| Crystal | Space group | Case | Theory | Result | experiment |
|---|---|---|---|---|---|
| rhombohedral bismuth chromite | R32 | [0001] axis strained uniaxially by -3% | PET-OMat-S (machine-learned potential) | mean atomic volume 13.3 Å³/atom | unstrained BiCrO3 (C2/c): volume = 11.77 Å³/atom (80 K, diffraction) |
| monoclinic Ta3VC4 | C2/m | C2/m configuration | LAK | average DOS within approximately ±0.4 eV of the Fermi level 0.372 states/eV per atom | - |